Computed values

Task: estimate the DFT-PBEsol result for In4NP2As (space group Pm).
Answer: calculated density 5.473 g/cc, average nearest-neighbor distance 2.369 Å, lattice parameter a 6.584 Å, cell length b 4.009 Å, c-axis lattice parameter 7.014 Å and β angle of the conventional unit cell 90.45 °

Task: estimate the SCAN result for InGa2B2Bi5 (space group R3m).
Answer: average DOS within approximately ±0.2 eV of the Fermi level 0.180 states/eV per atom

Q: What does DFT-HSE06 give for ordered Hg0.75Mg0.25Te (space group R3m)?
A: The cell volume per atom is 34.9 Å^3/atom.

Q: What does GW (G0W0@PBE) give for zinc-blende BN (-2% biaxial strain in the (111) plane)?
A: The calculated Eg (direct) is 10.63 eV.
In experiments on BN (hexagonal (layered), P63/mmc), the smallest direct gap is 6.42 eV (film, 300 K, photocurrent excitation spectroscopy).

Q: What does DFT-r2SCAN give for CrWO6 (space group P4/nmm) (at 5 GPa)?
A: The cell volume per atom is 13.0 Å^3/atom.

Task: estimate the DFT (LDA) result for CoTaHfSi2 (space group I-4m2).
Answer: average DOS within approximately ±0.2 eV of the Fermi level 1.116 states/eV per atom and maximum site-projected spin moment 0.000 μB

Q: What does DFT-r2SCAN give for AlAg2NaF6 (space group Fm-3m) (at 4.5 GPa)?
A: The electron effective mass is 0.48 m_0.

Q: What does optPBE-vdW give for Ni2PtGe4 (space group R-3m) (+1.2% biaxial strain in the (0001) plane)?
A: The average DOS within approximately ±0.2 eV of the Fermi level is 0.381 states/eV per atom, the E_strain is 2.855 meV/atom and the direction-averaged in-plane stress σip (positive for tension) is 2.478 GPa.

Q: What does DFT-PBEsol give for Cu3V (space group P6_3/mmc) (remark: not the ground state)?
A: The softest optical mode frequency at q = 0 (negative if unstable) is 97.82 1/cm.

Q: What does PET-MAD-S 1.6 (machine-learned potential) give for CuHf2As4 (space group P-4m2)?
A: The formation enthalpy is -0.68 eV per atom.

Q: What does DFT-PBEsol give for Zn3Rh4As (space group I4/mmm) (on the lattice of Rh4Zn3Sb)?
A: The average DOS within approximately ±0.2 eV of the Fermi level is 0.289 states/eV per atom.

Q: What does vdW-DF-cx give for Ga4MgSr (space group P6/mmm) (remark: doubtful: it includes the strain energy of another functional's geometry)?
A: The formation enthalpy is -0.38 eV per atom.